With HSE06, we obtain for manganese aluminum boride MAB phase ((001) plane strained biaxially by +2.4%, remaining dimensions unchanged) (remark: doubtful: the cell isn't fully relaxed) a magnetic moment of 0.20 μB/atom.

Calculations on Co₃Al₃Si (space group R3̄m) with PET-OMat-S (machine-learned potential) yield a softest optical mode frequency at q = 0 (negative if unstable) of 104.5 1/cm.

With HSE06, we obtain for Zr₂Ti₂Ag (space group Cmmm) a theoretical bandgap of 0.00 eV.

With HSE06, we obtain for RbCN (space group Pmmn) a volume of 26.9 Å3/atom.

Calculations on CuGe2Sb3 (space group Cc) (at 1 GPa) with HSE06 yield a theoretical bandgap of 0.00 eV.

With HSEsol, we obtain for niobium arsenide (space group I4₁md) (under uniaxial strain of -1.5% in the [110] direction) a volume of 16.8 Å3/atom. Experimentally, unstrained NbAs (I41md) has a volume of 17.39 Å³/atom (diffraction).

With PET-OMat-S (machine-learned potential), we obtain for keatite (SiO2) (space group P43212) (-1.5% uniaxial strain along [110]) a volume of 14.6 Å3/atom. Experimentally, unstrained SiO2 (P41212) has a volume of 13.34 Å³/atom (diffraction).

With PBEsol, we obtain for CaHfN₂O₈ (space group P3̄) a volume of 10.8 Å3/atom.

With SCAN, we obtain for AgAlGeO₄ (space group I4̄) ((001) plane strained biaxially by +2.4%, remaining dimensions unchanged) an electron effective mass m* of 0.48 m_0.

With PBEsol, we obtain for RhPd₃ (space group Pmmm) a volume of 14.3 Å3/atom.

Calculations on Pu₂Fe (space group P6̄2m) with PBEsol (remark: doubtful) yield a theoretical bandgap of 0.00 eV.

Calculations on C₁₂Cl₈N₄O₂ (space group C2/m) with r²SCAN+D4 yield a directionally averaged hole effective mass (harmonic mean) of 2.014 m_0.

With PBEsol, we obtain for HfNiGe (space group P6̄2m) a ΔH_f of -0.76 eV atom⁻¹.

Calculations on TaAs2 (space group C2/m) (-1% biaxial strain in the (001) plane) with r2SCAN yield a theoretical bandgap of 0.00 eV.

Calculations on TiAu₄ (space group I4/m) (under uniaxial strain of +1% in the [100] direction) with r2SCAN yield a c of 3.944 angstrom, a calculated density of 16.34 g/cm³, a nearest-neighbor distance averaged over all atoms of 2.804 angstrom, a shortest Ti nearest-neighbour distance of 2.835 angstrom and a first-shell Ti bond distance (max.) of 2.937 angstrom. In the lab, unstrained TiAu4 (D1a, I4/m) shows a = 6.46, c = 3.975 Å.

With r2SCAN, we obtain for RbAgC2 (space group P42/mmc) a median optical excitation energy of 6.205 eV.